Calculated properties

We ran SOGGA on HfWSe₂Te₂ [P6̄m2] (remark: doubtful: it includes the strain energy of another functional's geometry) and found that its energy of formation is -0.46 eV/atom.
When magnesium silver tin selenide (MgAg₂SnSe₄) [I4̄] is calculated with r2SCAN, the energy of formation is -0.59 eV/atom.
When SrCaNI [P3̄m1] ((0001)-plane biaxial strain: -0.5%) is calculated with PBEsol, the lowest optical phonon at the zone centre (negative if imaginary) is 49.01 cm⁻¹, the mean electronic relative permittivity is 5.825, the long-wavelength refractive index (mean over directions) is 2.414 and the birefringence (extraordinary less ordinary index) is 0.012.
When ordered LaIn₀.₅Al₀.₅ [Fm3̄m] is calculated with HSE06 (remark: doubtful: it includes the strain energy of another functional's geometry), the energy of formation is -0.52 eV/atom.
We ran HSE06 on ordered In₀.₄Ga₀.₆As [I4̄m2] and found that its volume is 25.1 Å³/atom.
When Cs2CoS2F [P-3m1] (+2.25% uniaxial strain along [0001], other dimensions held) is calculated with PBEsol, the lowest optical phonon at the zone centre (negative if imaginary) is 45.68 cm⁻¹.
When AlB2PAs2 [Imm2] (+1.2% uniaxial strain along [010]) is calculated with r2SCAN, the longest distance from Al to its first shell of neighbours is 2.444 Å and the mean transverse strain is -0.223 %.
When scandium indium fluoride (Sc₂InF₇) [Cmmm] is calculated with r²SCAN+SOC, the mean electron mass is 2.49 m_e.
We ran r²SCAN+SOC on chalcopyrite cadmium germanium diarsenide [I4̄2d] and found that its volume is 25.3 Å³/atom.
We ran PBEsol on intermetallic Ba₃La [P6̄m2] (cell parameters taken from Ba₃Sr) and found that its resistivity times mean free path, ρλ (along c) is 33.38 10⁻¹⁶ Ω m².
When Zr₂TiS₂Se₄ [P3m1] is calculated with PBEsol+DMFT, the largest lasting moment of a d shell in the paramagnet is 0.049 μB and the largest instantaneous moment of a d shell is 1.429 μB.
We ran rev-vdW-DF2 on K₂HfCl₂I₄ [C2/m] and found that its energy of formation is -1.76 eV/atom.
We ran M06-2X on rubidium gold sulfide (RbAu₃S₂) [P3̄m1] (cell parameters taken from RbAu₃Se₂) and found that its calculated smallest direct gap is 5.117 eV.
When Hf8Co2MgAg [I4/mmm] is calculated with r2SCAN, the density of states within about 0.4 eV of the Fermi level is 0.613 states/eV per atom, the spin polarisation near the Fermi level is -6.11 %, the highest zone-centre vibration of the computed cell is 282.5 cm⁻¹ and the energy of mixing from Hf4CoAg and Hf4CoMg in the P4/mmm structure is 4.746 meV/atom.
When barium lutetium oxide (Ba₃Lu₄O₉) [R32] is calculated with PBEsol, the mean electron mass is 0.48 m_e.
When C [R-3m] (+3.6% uniaxial strain along [0001]) is calculated with LDA, the volume is 9.2 Å³/atom. As measured, unstrained C (Fd-3m) has a volume of 5.67 Å³/atom (diffraction).